First-principles data

PET-OMAD-S (machine-learned potential) gives In2B5P7 in R3m (remark: without LO-TO splitting) an ω_max(Γ) of 790 cm-1.
PET-MAD-S 1.6 (machine-learned potential) gives MgZn in Pm-3m (remark: without LO-TO splitting) an ω_max(Γ) of 224 cm-1.
SevenNet-0 (machine-learned potential) gives Au5CoSn6 in P-3m1, No. 164 (remark: without LO-TO splitting) an ω_max(Γ) of 195 cm-1.
PET-MAD-S 1.6 (machine-learned potential) gives TaN in P63mc (remark: without LO-TO splitting) an ω_max(Γ) of 704 cm-1.
MACE-MPA-0 (machine-learned potential) gives TiCoAgAl in P4mm (-3.6% biaxial strain in the (001) plane) (remark: without LO-TO splitting) an ω_max(Γ) of 292 cm-1.
PBEsol gives hexagonal GaP (remark: without LO-TO splitting) an ω_max(Γ) of 366 cm-1. Experiment gives GaP (zinc blende, F-43m) a highest zone-centre phonon of 367 cm⁻¹ (Raman spectroscopy).
PBEsol predicts that HgBe3S2Se2 in Pmm2, No. 25 (remark: without LO-TO splitting) has an ω_max(Γ) of 593 cm-1.
PW91 predicts that YAl3 in Fm-3m (remark: without LO-TO splitting) has an ω_max(Γ) of 238 cm-1.
CHGNet 0.3.0 (machine-learned potential) gives LaLuAl2O6 in I-42m, No. 121 (remark: without LO-TO splitting) an ω_max(Γ) of 738 cm-1.
PET-OMat-S (machine-learned potential) predicts that CoCu2Al in P4mm (remark: without LO-TO splitting) has an ω_max(Γ) of 325 cm-1.
PBEsol gives TiTaC2 in Pmmn, No. 59 (+3% shear deformation between [001] and [100]) (remark: without LO-TO splitting) an ω_max(Γ) of 701 cm-1.
PBEsol gives c-BAs (+2.25% shear deformation between [001] and [110]) (remark: without LO-TO splitting) an ω_max(Γ) of 702 cm-1. In experiments on unstrained BAs (zinc blende, F-43m), the highest zone-centre phonon is 698 cm⁻¹ (single crystal, 294 K, Raman spectroscopy).